First-principles data

Compound  Space group  System  Functional  Remark  Result  observed
YAu4Ag2  I4/mmm  -2% biaxial strain in the (001) plane  DFT (PBEsol)  -  electronic DOS in a window of about ±0.2 eV centered on the Fermi energy 0.516 states/eV per atom; ΔE vs. the undeformed cell 9.242 meV per atom; average in-plane normal stress (+ tensile, − compressive) -4.188 GPa  -
Sr4AuIn3  Pmm2  -  r2SCAN+rVV10  -  electronic DOS in a window of about ±0.2 eV centered on the Fermi energy 0.640 states/eV per atom  -
Ti4PdCu  Cmmm  -  PET-OMat-S (machine-learned potential)  -  lowest optical phonon frequency at Γ (imaginary shown as negative) 94.48 cm⁻¹  -
Ag2SnGeSi2P6  P1  P1 order with 43% unlike pairs  DFT-LDA  doubtful: it includes the strain energy of another functional's geometry  energy relative to the P1 ordering with 71% unlike pairs -0.648 meV per atom  -
Nb4Pt2In5  P2/m  -  PET-MAD-S 1.6 (machine-learned potential)  -  isotropic shear modulus μ (Hill approximation) 62.26 GPa; E_VRH 160.0 GPa; isotropic Poisson ratio (VRH) 0.285; vL (polycrystal) 4.421 km/s; transverse sound velocity vt of the polycrystalline aggregate 2.424 km/s; θD^el 301.4 K  -
SnSSe  R3m  on the lattice of WSSe  optB88-vdW  -  electronic DOS in a window of about ±0.2 eV centered on the Fermi energy 0.484 states/eV per atom  -
AgPtCuAl5  P4mm  -  RPA@PBEsol  doubtful: it includes the strain energy of another functional's geometry  heat of formation -0.28 eV/atom  -
TiRh4Zn2Ge  P4/mmm  +2% biaxial strain in the (001) plane  HSE06 hybrid DFT  doubtful  ΔE vs. the undeformed cell 9.438 meV per atom  -
NiAs-type NbS  -  -1.5% uniaxial strain along [1-100]  DFT (PBEsol)  -  electronic DOS in a window of about ±0.2 eV centered on the Fermi energy 0.653 states/eV per atom; mean Fermi speed 5.258 10⁵ m/s; ΔE vs. the undeformed cell 1.769 meV per atom; σ_uniaxial (tensile > 0) -2.676 GPa  -
CH4N2Te  P21212  at 0.5 GPa  rVV10  doubtful  electron effective mass 1.25 m0  -
Zr4AgC2Bi  P-6m2  -  SOGGA  -  electronic DOS in a window of about ±0.2 eV centered on the Fermi energy 0.621 states/eV per atom  -
Ta3Mo4  I4mm  -  EAM (force field)  -  isotropic shear modulus μ (Hill approximation) 93.62 GPa; E_VRH 246.9 GPa; structural energy difference relative to the I4/mmm form 17.54 meV per atom; isotropic Poisson ratio (VRH) 0.318; vL (polycrystal) 5.140 km/s; transverse sound velocity vt of the polycrystalline aggregate 2.653 km/s  -
CO2  P42/mnm  at 6 GPa  HSE06+D3  -  cell volume per atom 11.1 Å³/atom  CO2 (Pa-3) at ambient pressure: volume = 14.82 Å³/atom (150 K, diffraction)
CrGa  Fd-3m  -  RPA@r2SCAN  -  heat of formation 0.17 eV/atom  -
Rb2K2AgAuP2  Pm  -  HSE06 hybrid DFT  -  min. Ag–1NN distance 2.444 Å; longest Ag–neighbour distance in the first coordination sphere 2.454 Å  -
Ga5Al2As5Sb2  R3m  +3% uniaxial strain along [0001]  DFT (PBEsol)  -  theoretical energy gap 0.00 eV  -
CsTl2TaSe4  I-42m  -  DFT (PBEsol)  -  crystal density 6.575 g/cm³; mean distance to the closest neighbouring atom 2.736 Å; a 7.825 Å; lattice parameter c 8.566 Å; average Cs-site bond length (14 nearest neighbors) 3.829 Å  -
CrWB8  Pmn21  at 4 GPa  r2SCAN-L  -  theoretical energy gap 0.00 eV  -
Sc4PSeS2  P2/m  +2% biaxial strain in the (100) plane  DFT-LDA  -  electronic DOS in a window of about ±0.2 eV centered on the Fermi energy 0.465 states/eV per atom  -
SrCaTi4O10  P1  -  MACE-MPA-0 (machine-learned potential)  -  heat of formation -3.26 eV/atom  -
B2 CoGa  Pm-3m  at 20 GPa  DFT-LDA  -  electronic DOS in a window of about ±0.2 eV centered on the Fermi energy 0.628 states/eV per atom; mean Fermi speed 2.896 10⁵ m/s  -
Cu3SbTe4  I-42m  -  PET-MAD-S 1.6 (machine-learned potential)  -  cell volume per atom 28.0 Å³/atom  -
La3YLu2O9  P3m1  -  r2SCAN meta-GGA  -  cell volume per atom 14.7 Å³/atom  -
Mg2PdAl  P4/mmm  -  DFT (PBEsol)  without LO-TO splitting  top zone-centre optical mode 343 cm⁻¹  -
D019 MoCo3  -  +1% biaxial strain in the (0001) plane, other dimensions held  DFT-LDA  -  magnetic moment per atom 0.06 μB/atom  -
Pb4Ga4GeS12  P-421c  +1.2% biaxial strain in the (001) plane  r2SCAN meta-GGA  -  ΔE vs. the undeformed cell 1.405 meV per atom; average in-plane normal stress (+ tensile, − compressive) 0.760 GPa  -
Ge5SnS5Te  P3m1  -  DFT (PBEsol)  -  crystal density 4.804 g/cm³; mean distance to the closest neighbouring atom 2.565 Å; a 3.586 Å; lattice parameter c 23.90 Å; first-shell ⟨d⟩ at the Ge site 2.792 Å  -
KReBr6  R-3  -  revTPSS  -  theoretical energy gap 0.00 eV  -
RbPaF6  Cmme  at 5 GPa  PET-MAD-S 1.6+D3(BJ) (machine-learned potential)  -  cell volume per atom 15.4 Å³/atom  RbPaF6 (Cmme) at ambient pressure: volume = 17.73 Å³/atom (diffraction)
Sn2Pb3Se2Te3  Imm2  -  DFT-LDA  -  theoretical energy gap 0.00 eV  -
ZrTe2  R-3m  -  rev-vdW-DF2  -  electronic DOS in a window of about ±0.2 eV centered on the Fermi energy 0.327 states/eV per atom; mean Fermi speed 5.020 10⁵ m/s; isotropic shear modulus μ (Hill approximation) 12.31 GPa; E_VRH 31.84 GPa; elastic modulus C11 66.26 GPa; elastic modulus C12 14.75 GPa  -
PdPtMnTe6  P312  -  HSEsol  -  largest single-site spin moment (m_max) 3.790 μB  -